Calculated properties

Crystal & Space group & System & observed & Theory & Remark & Result \\
\hline
Ni3Pt2 & R-3m & - & - & r²SCAN & - & largest atomic moment 1.02 μB; magnetisation 0.00 T; size of the spin polarisation at Fermi level 0.00 %; lead of parallel spins over the best other order -9 meV per magnetic atom \\
Fr2Sc4O7 & P21/c, monoclinic & - & - & r2SCAN+rVV10 & - & net moment 0.00 μB per atom \\
A15 Mo3Si & Pm-3n & elements: metals & - & r²SCAN & - & energy of the cheapest swap of two unlike atoms 3.24 eV \\
LiBa7Ca8(O2)16 & P1, triclinic & - & - & PBE0 & - & density 4.23 g/cm³; energy above competing phases 67 meV/atom \\
CaIr2Be2 & I4/mmm, tetragonal & - & - & r²SCAN & - & density 9.74 g/cm³; energy above competing phases 172 meV/atom; cohesive energy 5.17 eV/atom; states at Fermi level 0.30 per eV per atom \\
CdSn2O2(PO4)2 & P21/c, monoclinic & - & - & HSE06 & - & theoretical band gap 4.40 eV \\
La7Hf & Fm-3m, cubic & (111) slab & - & LDA & - & surface energy 0.87 J/m² \\
Pt2Ge3 & Pnma & - & - & r²SCAN & - & mean energy of a set of vacancies 1.51 eV \\
B13C3N12 & P-3m1, trigonal & neutral nitrogen-site vacancy (VN) & - & r²SCAN & - & change of the net moment by a vacancy 0.00 μB \\
Mn8Ga2Al7Sn & P4/nmm, tetragonal & - & - & r²SCAN & - & volume 15.0 Å³ per atom \\
CeYSb2 & R-3m, rhombohedral & - & - & r²SCAN & - & energy of formation -1.41 eV per atom \\
Sn3Si2O(PO4)6 & R-3, rhombohedral & (0001) slab & - & r²SCAN & may be polar & surface energy 1.05 J/m² \\
La2CrO6 & C2/c, monoclinic & (310) slab, on: anion & - & r²SCAN & - & adsorption energy of H on an anion -1.15 eV \\
V2W & Fmmm, orthorhombic & (010) slab & - & r²SCAN & - & surface energy 2.96 J/m² \\
CsTa5Te10 & Amm2, orthorhombic & - & - & r2SCAN+rVV10 & - & volume 36.2 Å³ per atom \\
LiGa2AsS2 & I-4m2 & - & - & r2SCAN+rVV10 & - & density 3.83 g/cm³; energy above competing phases 41 meV/atom; cohesive energy 3.72 eV/atom \\
PbBi & Cmcm & - & - & r2SCAN+rVV10 & - & volume 32.8 Å³ per atom \\
CuAl2PN4 & I-42m, tetragonal & (101) slab & - & r²SCAN & - & ionization potential 4.73 eV \\
Ag3Ge5As4P2 & I-42m & neutral Ag vacancy & - & r²SCAN & - & change of the net moment by a vacancy 0.00 μB \\
Cs2Cu3GaS4 & Ibam & - & - & the study of doping limits (r2SCAN, against HSE06's band edges) & - & n-type doping limit below the conduction-band bottom 1.77 eV \\
NbV3O10 & P21 & - & - & HSE06 & - & theoretical least direct gap 3.16 eV \\
RaCl2 & Pnma & - & - & HSE06 & - & theoretical band gap 6.39 eV \\
yttrium vanadate (YVO4) & I41/amd, tetragonal & - & - & r²SCAN & - & energy of formation -3.30 eV per atom \\
Li2CrO4 & R-3 & - & formation enthalpy -1389 kJ/mol, or -2.056 eV/atom (298.15 K, National Bureau of Standards evaluation of thermochemical measurements) & r²SCAN & - & energy of formation -2.14 eV per atom \\
Er2OS2 & P21/c, monoclinic & - & - & r²SCAN & - & volume 18.6 Å³ per atom \\
HgCd2ZnTe4 & P-4m2, tetragonal & - & - & r2SCAN+rVV10 & - & density 6.31 g/cm³; energy above competing phases 13 meV/atom; cohesive energy 2.31 eV/atom \\
Ti4SiB6 & P-6m2, hexagonal & - & - & r²SCAN & - & shear modulus 209 GPa; Young's modulus 477 GPa \\
Hf15TiO9N15 & R3, rhombohedral & double counting: following, kelvin: 600 & - & r2SCAN+DMFT at 600 K, paramagnetic & - & paramagnet's gap by DMFT 1.4 eV; paramagnet's largest lasting local moment along one axis by DMFT 0.96 μB; largest instantaneous local moment along one axis by DMFT 1.30 μB \\
Cd2Zn2Ta2O9 & P-3c1, trigonal & - & - & r²SCAN & - & volume 12.0 Å³ per atom \\
Ba3MgCdSb2Te2 & R3m, rhombohedral & - & - & r2SCAN+rVV10 & - & bulk modulus 37 GPa \\
CsNb3O8 & Pnma & - & - & HSE06 & - & theoretical band gap 3.98 eV \\
Sr3Ca3Sc2Ir2O12 & R32, rhombohedral & - & - & r²SCAN & - & energy of formation -2.79 eV per atom \\